Simulation summary

DFT-r2SCAN gives LiBiS2 [R-3m] a magnetic moment of 0.0 μB/atom.
DFT-r2SCAN gives cubic Sc2Ni20ZnB6 [Fm-3m] a shear modulus of 95 GPa and a Young's modulus of 251 GPa.
HSE06+D3 predicts that InGaSeS [No. 186] has a volume of 24 Å³/atom.
DFT-r2SCAN gives Tb3Pd4As4 [Immm] a density of 9.66 g/cm³, an energy above competing phases of 26 meV/atom and a states at Fermi level of 0.27 per eV per atom.
r2SCAN+U predicts that MoO(OH) [No. 160] has a formation energy of -1.6 eV/atom.
DFT-r2SCAN predicts that AcCdPO [No. 166] has a lattice thermal conductivity along a at 300 K by the Boltzmann equation in r2SCAN of 6.34 W/(m K), a lattice thermal conductivity along b at 300 K by the Boltzmann equation in r2SCAN of 6.34 W/(m K), a lattice thermal conductivity along c at 300 K by the Boltzmann equation in r2SCAN of 3.92 W/(m K), a free path beyond which half of the heat is carried at 300 K by the Boltzmann equation in r2SCAN of 45.0 nm, a mean lattice thermal conductivity with one isotope of each element at 300 K by the Boltzmann equation in r2SCAN of 5.59 W/(m K) and a share of the heat-carrying phonons' scattering that is by four-phonon collisions at 300 K by the Boltzmann equation in r2SCAN of 10.7 %.
an index that was given by hand predicts that GdTiNbO$_6$ [No. 33] (gap: HSE06, wavelength: 193, period: 100, width: 30, height: 150) (remark: with an index that was given by hand) has a wire-grid extinction ratio at 193 nm of 62.9 dB, a wire-grid transmittance at 193 nm of 28 %, a film's refractive index n at 193 nm of 2.21 and a film's extinction coefficient k at 193 nm of 1.17.
r2SCAN+rVV10 gives Ba$_4$AgHgGeAs [No. 123] a bulk modulus of 35 GPa.
r2SCAN+rVV10 predicts that the (100) surface plane of TlNbI$_3$Br$_2$Cl [No. 9] has a surface energy of 0.2 J/m2.
r2SCAN+U predicts that AgNiVO$_4$ [No. 62] has a lead of parallel spins over the best other order of -2.6 meV per magnetic atom.
DFT-r2SCAN gives Mg$_5$Al$_6$O$_{14}$ [No. 2] a shear modulus of 103 GPa and a Young's modulus of 261 GPa.
strained cells' stresses (r2SCAN) gives keutschite (AgCu$_2$AsS$_4$) a longitudinal modulus, as AMSET was given it of 107 GPa.
DFT-r2SCAN gives Pa$_2$PbC [No. 129] a magnetic moment of 0.0 μB/atom.
DFT-r2SCAN predicts that the (010) surface plane of LiGaAl$_3$P$_3$S$_2$ [No. 36] has an ionization potential of 5.4 eV.
DFT-r2SCAN gives InGa$_3$Sb$_4$ [No. 121] (remark: without spin-orbit coupling) a calculated band gap of 0.2 eV. Measurements on Ga0.75In0.25Sb (alloy, F-43m) find a band gap of 0.5 eV (polycrystal, 300 K, electrical and optical).
DFT-HSE06 predicts that AgNbO$_3$ [No. 161] has a calculated least direct gap of 3.77 eV, a calculated band gap with spin-orbit coupling of 3.62 eV, a density of 6.72 g/cm³ and an energy above competing phases of 42 meV/atom. Experiment gives AgNbO3 (Pbcm) an optical gap of 2.8 eV (roughly, at an unstated temperature, by optical absorption, on a polycrystal). Experiment gives AgNbO3 (perovskite type) a density of 6.782 g/cm³ (X-ray cell volume). Experiment gives AgNbO3 (phase not stated) a band gap of 2.9 eV.